First-principles data

At the HSE level, rhombohedral Mg3WO6 (No. 146) shows a calculated band gap of 4.9 eV.
According to r²SCAN, cubic Fe3Ge (No. 221) (remark: not an altermagnet) has a spin polarisation of a current along its best direction of 0.00 %, a largest altermagnetic splitting of 0.00 eV and a mean altermagnetic splitting of 0.000 eV.
In experiments on Ti (P6/mmm), the shear modulus is 60 GPa (polycrystal, resonant ultrasound) and the Young's modulus is 152 GPa (polycrystal, resonant ultrasound). At the r²SCAN level, Ti (P6/mmm) (no spin) shows a shear modulus of 70.5 GPa and a Young's modulus of 176 GPa.
According to r²SCAN+rVV10, rhombohedral Ca3Y4O9 (No. 155) has a formation energy of -3.5 eV per atom.